DFT results

formula	symmetry	case	method	Mn²⁺ photoluminescence (PL) energy [eV]
ZnSb2F8	C2/m	-	a hybrid's calculation of manganese's light (HSE06 ΔSCF on r²SCAN+U's structure, scaled to measurement)	2.17
MgZnSiO4	Pnma	ion: Mn2+, site: Zn	a hybrid's calculation of manganese's light (HSE06 ΔSCF on r²SCAN+U's structure, scaled to measurement)	1.69
Pb3CdI8	R-3m	-	a hybrid's calculation of manganese's light (HSE06 ΔSCF on r²SCAN+U's structure, scaled to measurement)	1.86
Mg10Hg2B18O39	P3m1	-	a hybrid's calculation of manganese's light (HSE06 ΔSCF on r²SCAN+U's structure, scaled to measurement)	2.32